{"compound": "CuHf5Mn4", "space_group": "P4/mmm", "method": "HISS", "remark": "doubtful: it relaxed to a cell whose proportions differ from the given one's by over 8%", "volume per atom [A^3/atom]": 17.9}
{"compound": "SnTe3", "space_group": "P4/nmm", "method": "r2SCAN meta-GGA", "volume per atom [A^3/atom]": 32.2}
{"compound": "AuPdSb4", "space_group": "P4/mmm", "method": "PET-OMat-S (machine-learned potential)", "volume per atom [A^3/atom]": 25.6}
{"compound": "CoMg2Sn", "space_group": "P63/mmc", "method": "PET-OMat-S (machine-learned potential)", "volume per atom [A^3/atom]": 18.4}
{"compound": "GeMnZr", "space_group": "I4/mmm", "method": "DFT (PBEsol)", "volume per atom [A^3/atom]": 15.9}
{"compound": "InRu2Y3", "space_group": "P4/mmm", "method": "DFT-LDA", "volume per atom [A^3/atom]": 20.5}
{"compound": "Al2As3Ga2P", "space_group": "P3m1", "system": "-1% uniaxial strain parallel to [0001]", "method": "SCAN", "volume per atom [A^3/atom]": 22.1}
{"compound": "BaIO6Rh", "space_group": "P312", "method": "HSE06 hybrid DFT", "remark": "doubtful: two programs disagree under PBEsol", "volume per atom [A^3/atom]": 15.1}
{"compound": "AlCu2Pd4Y", "space_group": "R-3m", "method": "PET-OMAD-S (machine-learned potential)", "volume per atom [A^3/atom]": 15.0}
{"compound": "Mn3Si", "space_group": "Pm-3n", "system": "at 4 GPa", "observed": "Mn3Si (Fm-3m) at ambient pressure: volume 11.71 Å³/atom (diffraction)", "method": "HSE06 hybrid DFT", "remark": "doubtful", "volume per atom [A^3/atom]": 14.8}
{"compound": "IrBiSe", "space_group": "P213", "system": "+1.6% uniaxial strain along [111]", "method": "SevenNet-l3i5 (machine-learned potential)", "volume per atom [A^3/atom]": 21.8}
{"compound": "HgMgS2", "space_group": "P21/m", "method": "r²SCAN+rVV10", "volume per atom [A^3/atom]": 25.0}
{"compound": "Ba2CaO6Se", "space_group": "Fm-3m", "method": "DFT (PBEsol)", "volume per atom [A^3/atom]": 13.6}
{"compound": "Hf2La2O9Si", "space_group": "C2/m", "method": "DFT (PBEsol)", "volume per atom [A^3/atom]": 13.4}
{"compound": "InGaS3", "space_group": "P61", "system": "-1.5% uniaxial strain along [0001]", "method": "HSE06 hybrid DFT", "volume per atom [A^3/atom]": 24.0}
{"compound": "β-zirconium monosilicide", "system": "-1% uniaxial strain parallel to [001]", "observed": "unstrained ZrSi (Cmcm): volume 17.49 Å³/atom (diffraction)", "method": "r²SCAN+D3(BJ)", "volume per atom [A^3/atom]": 17.3}
{"compound": "cubic cesium lead bromide", "space_group": "Pm-3m", "observed": "volume 40.45 Å³/atom (diffraction)", "method": "PET-MAD-S 1.6 (machine-learned potential)", "volume per atom [A^3/atom]": 41.9}
{"compound": "BaPd2Sb2Sc", "space_group": "P-3m1", "method": "MACE-MPA-0 (machine-learned potential)", "volume per atom [A^3/atom]": 25.1}
{"compound": "HfNi4Sb4Ti2", "space_group": "Ama2", "method": "HSE06 hybrid DFT", "volume per atom [A^3/atom]": 18.5}
{"compound": "BaCa4Se2Te3", "space_group": "Cm", "system": "ε_biax = +1.2% in the (010) plane", "method": "PET-OMat-S (machine-learned potential)", "volume per atom [A^3/atom]": 32.9}
{"compound": "Ag8Ti5V", "space_group": "Cmmm", "system": "ε_biax = -2.4% in the (001) plane", "method": "DFT (PBEsol)", "remark": "not the ground state", "volume per atom [A^3/atom]": 15.7}
{"compound": "Zr3S", "space_group": "P6322", "method": "MS1", "volume per atom [A^3/atom]": 21.7}
{"compound": "Mo6Al7", "space_group": "R-3m", "system": "-2% uniaxial strain along [0001]", "method": "PET-OMAD-S (machine-learned potential)", "volume per atom [A^3/atom]": 14.4}
{"compound": "B3Ga2N3P2", "space_group": "I-4m2", "system": "at p = 9 GPa", "method": "r2SCAN meta-GGA", "remark": "doubtful: the cell's symmetry or starting geometry may have kept it from a lower structure", "volume per atom [A^3/atom]": 9.7}